According to DFT-PBEsol, Ni8Co4Fe (space group C2/m) (pressure: 8 GPa) has a volume of 10 A^3/atom. At the DFT (LDA) level, PbWS2Se2 (space group P-3m1) shows a volume of 21 A^3/atom. At the PET-OMAD-S (machine-learned potential) level, Ga4Cu2AsPSe4 (space group C222) shows a volume of 21 A^3/atom. At the SevenNet-l3i5+D3(BJ) (machine-learned potential) level, Ga4In3PAs6 (space group Cm) shows a volume of 25 A^3/atom. At the DFT (r2SCAN) level, MoP2 (space group C2/m) shows a volume of 15 A^3/atom. According to DFT-PBEsol, Al5Ag3IrRu (space group Cm) has a volume of 16 A^3/atom. According to DFT-PBEsol, MgAg2SiS2Se2 (space group C2) has a volume of 23 A^3/atom. According to HSE06+D3(BJ), TaVCSe2 (space group P3m1) has a volume of 15 A^3/atom. At the DFT-PBEsol level, FeZr2As2 (space group P6_3/mmc) shows a volume of 17 A^3/atom. At the DFT-PBEsol level, Ga3AlTe6 (space group R-3) shows a volume of 27 A^3/atom. According to SevenNet-0 (machine-learned potential), TiCoGe (space group P-62m) (+1.6% uniaxial strain along [0001]) has a volume of 14 A^3/atom. Measurements on RuSrO3 (Pnma) at ambient pressure find a volume of 12.08 Å³/atom (diffraction). At the DFT (r2SCAN) level, tetragonal perovskite RuSrO3 (space group I4/mcm) (pressure: 4.5 GPa) shows a volume of 12 A^3/atom.